Calculated properties

Q: What does HSE06 hybrid DFT give for InAl4Sb3As2 in R3m (on the lattice of GaAl4Sb3As2)?
A: The calculated lowest direct bandgap is 1.250 eV.

Q: What does GW (G0W0 from PBE) give for CuGaSeTe in #9?
A: The calculated lowest direct bandgap is 0.845 eV.
As measured, CuGaSeTe (I-42d) has a band gap of 1.5 eV (film, optical transmittance and reflectance).

Q: What does HSE06+D3(BJ) give for TeSe2 in #5?
A: The calculated lowest direct bandgap is 1.293 eV.

Q: What does WC give for the sodium lanthanum bismuth sulfide Na2LaBiS4 in #10 (uniaxially strained by +1.5% along [100])?
A: The calculated lowest direct bandgap is 2.094 eV.

Q: What does r2SCAN0 give for Cd4HgSe2Te3 in #44?
A: The calculated lowest direct bandgap is 1.815 eV.

Task: estimate the r2SCAN meta-GGA result for Pb3Sn2Se4Te in #160 (remark: doubtful: the cell's symmetry or starting geometry may have kept it from a lower structure).
Answer: calculated lowest direct bandgap 0.392 eV

Q: What does r2SCAN-L give for the cesium lithium scandium chloride Cs2LiScCl6 in #164 (at the lattice parameters of Cs2LiAlCl6)?
A: The calculated lowest direct bandgap is 4.036 eV.

Q: What does SCAN0 give for Cs2KRbPt2C4 in Cm?
A: The calculated lowest direct bandgap is 2.649 eV.

Q: What does sX-LDA give for InSiCN in #156?
A: The calculated lowest direct bandgap is 2.210 eV.

Q: What does HSE06 hybrid DFT give for intermetallic MnAlSn in #62?
A: The calculated lowest direct bandgap is 1.909 eV.

Task: estimate the HSE06 hybrid DFT result for spinel CdGa2O4 in Fd-3m.
Answer: calculated lowest direct bandgap 3.500 eV
In the lab, it shows a band gap of 3.5 eV (powder, diffuse reflectance).

Q: What does DSH give for post-perovskite MgGeO3?
A: The calculated lowest direct bandgap is 6.080 eV.
In the lab, MgGeO3 (Pbca) shows an optical gap of 5.68 eV (polycrystal, 295 K, diffuse reflectance).

Q: What does MN12-SX give for AgBiOSe in #129?
A: The calculated lowest direct bandgap is 1.376 eV.

Q: What does DFT-LDA give for Ag2AlAsS4 in #1 ((001) plane strained biaxially by +0.8%)?
A: The calculated lowest direct bandgap is 1.272 eV.

Task: estimate the mBEEF result for RbNaLiP in R3m (on the lattice of RbNaLiAs).
Answer: calculated lowest direct bandgap 0.602 eV

Q: What does M06-2X give for intermetallic InBi in #136 (at the lattice parameters of InSb) (remark: doubtful: the run may have ended in a false, metastable or unconverged electronic or spin state)?
A: The calculated lowest direct bandgap is 0.994 eV.

Q: What does DFT-LDA give for Sr2SeTe in #166?
A: The calculated lowest direct bandgap is 2.128 eV.

Q: What does r2SCAN-L give for Mg3CdO2S2 in #5 (at the lattice parameters of Mg3ZnO2S2)?
A: The calculated lowest direct bandgap is 2.391 eV.

Task: estimate the DFT-LDA result for the potassium lithium magnesium sulfide KLiMgS2 in #119.
Answer: calculated lowest direct bandgap 3.351 eV

Q: What does M05-2X give for wurtzite CdSe in P63mc (+2% uniaxial strain along [1-100])?
A: The calculated lowest direct bandgap is 3.788 eV.
When unstrained CdSe (P63mc) is measured, the band gap is 1.7 eV (bulk).

Q: What does PBE0 give for Cd3S2Se in #160?
A: The calculated lowest direct bandgap is 2.404 eV.

Task: estimate the BLYP+D3(BJ) result for BiAsSe3 in #160.
Answer: calculated lowest direct bandgap 0.221 eV

Task: estimate the HSE06 hybrid DFT result for the lithium copper titanium selenide LiCu3TiSe4 in #215.
Answer: calculated lowest direct bandgap 2.692 eV

Task: estimate the DD-r2SCANH result for Ga2Sc2AlN5 in R3m (at 3 GPa).
Answer: calculated lowest direct bandgap 2.675 eV

Task: estimate the HSE06 hybrid DFT result for the rubidium indium oxide RbInO2 in #166.
Answer: calculated lowest direct bandgap 3.779 eV

Q: What does RS-DDH give for BaTeWO6 in #143?
A: The calculated lowest direct bandgap is 5.043 eV.

Q: What does r2SCAN+rVV10 give for the strontium aluminum oxide SrAl2O4 in #62?
A: The calculated lowest direct bandgap is 5.161 eV.
When SrAl2O4 (P21) is measured, the optical gap is 6.5 eV (onset of fundamental absorption in VUV spectra).

Q: What does HSE06 hybrid DFT give for the barium lanthanum silver sulfide BaLaAgS3 in #63?
A: The calculated lowest direct bandgap is 2.961 eV.

Task: estimate the MS2 result for InAlPAs in #160 (+1% biaxial (0001) strain at constant perpendicular cell length).
Answer: calculated lowest direct bandgap 1.614 eV

Q: What does DD-PBE0 give for CsN3 in R-3m?
A: The calculated lowest direct bandgap is 7.460 eV.

Task: estimate the HSE06 hybrid DFT result for YScSbAsO8 in #119.
Answer: calculated lowest direct bandgap 4.749 eV

Task: estimate the r2SCAN+D4 result for the indium sulfide In2S3 in #167 ((10-10) plane strained biaxially by +1%).
Answer: calculated lowest direct bandgap 1.188 eV
Experimentally, unstrained In2S3 (β, tetragonal, spinel type, I41/amd) has a smallest direct gap of 2.03 eV.